{"formula": "potassium tantalum nitride (KTaN2)", "sg": "I-42d", "case": "(110) slab, 4.1 Å film", "xc": "HSE06", "calculated smallest direct gap [eV]": 1.974, "experiment": "bulk KTaN2 (Pbca): band gap 2.5 eV (powder, diffuse reflectance)"}
{"formula": "palladium copper boride (Pd6Cu2B)", "sg": "Fm-3m", "case": "point defect Ag_Pd, 1 in 24", "xc": "r²SCAN", "lattice constant a [Å]": 7.929, "mean distance from the doped site to its nearest neighbour [Å]": 2.195, "change in volume per atom [%]": 0.452}